Simulation summary

Crystal; Space group; Case; experimental value; Functional; Remark; Theoretical energy band gap [eV]
ScZrRhCu; F-43m, cubic; +2.25% biaxial strain parallel to (001), zero out-of-plane strain; -; HSE06; -; 0.00
MgS (magnesium sulfide); P4_2/mnm, tetragonal; with the lattice vectors of MgSe; -; PBEsol; -; 2.68
Rb2Ag2SeTe; P-6m2, hexagonal; with the lattice vectors of K2Ag2SeTe; -; r2SCAN0; -; 1.88
LiScNiPb; F-43m, cubic; -; -; mBEEF; -; 0.39
VMoSiGe3; Cm, monoclinic; -; -; HSE12; -; 0.00
Mg2Zn2S3Se; P3m1, trigonal; -; -; HSE12s; -; 3.09
Mg2GeZnO4; Pmm2, orthorhombic; -; -; TASK; -; 2.52
NaLi5O6; Cm; -; -; PBEsol+D3; -; 2.59
FrCdCl3; Pm-3m; +0.75% shear strain between [110] and [001]; -; HSE06; -; 3.10
Rh4IrAl5; P4/mmm, tetragonal; -; -; revTPSS; -; 0.00
SnSi7; R3m, rhombohedral; -3% biaxial strain parallel to (0001), zero out-of-plane strain; -; revM06; -; 1.19
AuCu2Sn; I-4m2, tetragonal; -; -; HISS+SOC; -; 0.00
Mn4Ru2Al3Ga3; I4/mmm; -; -; PBEsol; -; 0.00
Hf2V3Co; R-3m, rhombohedral; -; -; HSE06; -; 0.00
AuO2F6; P-1, triclinic; P = 2 GPa; -; B3LYP; -; 2.46
monoclinic tungsten diphosphide; -; [100]–[010] shear strain: +3.6%; unstrained WP2 (Cmc21): band gap = 0 eV (a metal, no gap); HSE06; -; 0.00
β-PdCu; -; -1.5% biaxial strain parallel to (111), zero out-of-plane strain; unstrained PdCu (Pm-3m): band gap = 0 eV (metallic, no gap); HISS; -; 0.00
ZnLa2VO6; R-3; -; -; HSE06; -; 2.76
IrCo3Si4; R3, rhombohedral; -; -; HSE06; -; 0.00
ScInSe2; P6_3/mmc, hexagonal; -; -; vdW-DF-cx; doubtful: the gap is so narrow that the bands may be crossed or inverted; 0.06
Bi2VSbO8; I-4; -; -; vdW-DF2; -; 2.06
Pb2CdS2Se; P1, triclinic; -; -; HSE06; -; 1.50
TiRhAg2; I4/mmm, tetragonal; P = 4.5 GPa; -; HISS; -; 0.00
ferroelectric LiTaO3; R3c; -; band gap = 4.8 eV (powder, UV-vis diffuse reflectance); PBEsol; -; 3.70
TiAu3; I4/mmm, tetragonal; -; -; r2SCAN; -; 0.00
CsK2I3; P-3m1, trigonal; -; -; WC; -; 3.77
SnPb3S8; R-3, rhombohedral; -; -; HSE06; -; 0.94
chalcopyrite cadmium tin phosphide; -; [001]–[100] shear strain: +6.75%; unstrained CdSnP2 (chalcopyrite, I-42d): band gap = 1.17 eV; HSE06; -; 0.90
Rb2SICl3Br2; Fmm2, orthorhombic; -; -; HSE06; -; 2.14
NiPtCuAl; Pmmm, orthorhombic; -; -; HSE06; -; 0.00
PtPdNi2Si2; P4mm; +1.6% uniaxial strain along [001], other dimensions held; -; HSE06; -; 0.00
hexagonal yttrium disilicide; -; [1-100] axis strained by +3.6%, remaining dimensions unchanged; unstrained YSi2 (phase not stated): band gap = 0 eV (metallic, no gap); HISS; -; 0.00